First-principles data

Experimentally, Na2PdC2 (P-3m1) has a = 4.464 Å (powder diffraction). At the PBEsol level, Na2PdC2 in P-3m1 shows a unit-cell edge length a of 4.459 Å, a unit-cell edge length c of 5.211 Å, a density ρ of 3.265 g/cm3, a mean nearest-neighbour distance of 1.952 Å, a distance from palladium to the closest atom in its first coordination shell of 1.971 Å and a distance from Pd to its farthest first-shell neighbor of 1.971 Å.